Computed values

* PbZnTe2 in P-6m2, at 1 GPa: PBE+D3(BJ) average volume per atom 34 Å^3/atom
* Co2Pd in P-3m1, -3% biaxial strain in the (0001) plane: r²SCAN average volume per atom 12 Å^3/atom
* CaNi2As2 in #139: RPBE density of states within about 0.2 eV of the Fermi energy 0.487 states/eV per atom
* Ba2ZrTiO6 in #25: PBE longest center-to-vertex distance in the O coordination polyhedron 2.141 Å
* CuMnSb in I-4m2: PBEsol density of states within about 0.4 eV of the Fermi energy 0.403 states/eV per atom, maximum local spin moment 3.833 μ_B [lab value: CuMnSb (F-43m): ordered moment = 3.4 μB (for Mn, 10 K, time-of-flight neutron powder diffraction refinement)]
* LaCuS2 in P21/c: PBEsol shortest S nearest-neighbour distance 2.298 Å, longest center-to-vertex distance in the S coordination polyhedron 2.514 Å
* SnGeCO in #156: PBE (remark: doubtful) density of states within about 0.2 eV of the Fermi energy 0.081 states/eV per atom
* HfSnO4 in R-3m: PBE direction-averaged hole mass mh (harmonic mean) 1.135 m_0
* TaNbSSe3 in #156, -1.5% biaxial strain in the (0001) plane: PBE+D3(BJ) length of lattice vector a 3.343 Å, lattice parameter c 24.51 Å, ρ 7.600 g cm⁻³, nearest-neighbor distance averaged over all atoms 2.540 Å, shortest S nearest-neighbour distance 2.457 Å, longest center-to-vertex distance in the S coordination polyhedron 2.459 Å
* Ga2AlInO6 in #146: revPBE calculated band gap 2.5 eV
* HfZr3O8 in #25, -1.6% biaxial strain in the (100) plane: PBE longest center-to-vertex distance in the Hf coordination polyhedron 2.087 Å, (100) out-of-plane strain 1.289 %
* PbTi2SiO6 in #99: PBEsol average volume per atom 13 Å^3/atom
* HfSi7C8 in #156: PBE electron effective mass m* 1.06 m_0
* CaHgF3 in #161: PBEsol density of states within about 0.2 eV of the Fermi energy 0.429 states/eV per atom
* copper tungsten sulfide (Cu2WS4), 2D sheet, +1% biaxial strain in its plane: PBEsol (remark: without LO-TO splitting) highest optical phonon frequency at Γ 455 1/cm
* InGaPAs in P-4m2, -3.6% biaxial strain in the (110) plane, other dimensions held: HSE06@PBE calculated smallest valence-to-conduction band gap at the same k-point 1.310 eV
* CdZnTe2 in #25, +0.5% biaxial strain in the (001) plane: PBEsol electron effective mass m* 0.06 m_0
* wurtzite indium monoantimonide in #186: revPBE (remark: without LO-TO splitting) highest optical phonon frequency at Γ 161 1/cm [lab value: InSb (zincblende, F-43m): highest zone-centre phonon = 179.6 cm⁻¹ (300 K, polarized micro-Raman)]
* Janus SnSSe in #156: PBE+D3(BJ) direction-averaged hole mass mh (harmonic mean) 0.708 m_0
* WMoSe2Te2 in #187: r²SCAN calculated band gap 0.8 eV
* titanium monosilicide (TiSi) in #65, +1.6% biaxial strain in the (010) plane: PBE lowest q = 0 optical phonon frequency ν_opt (minus sign if imaginary) 149.9 1/cm
* ScTlS2 in #194, +2% biaxial strain in the (10-10) plane: PBEsol lowest q = 0 optical phonon frequency ν_opt (minus sign if imaginary) 30.97 1/cm, mean high-frequency relative permittivity 9.232, direction-averaged n(0) 3.038
* MoCu in #123: PBEsol average volume per atom 13 Å^3/atom
* NiCu3 in #12, +2.25% biaxial strain in the (001) plane: PBEsol longest center-to-vertex distance in the Cu coordination polyhedron 2.573 Å, (001) out-of-plane strain -2.775 %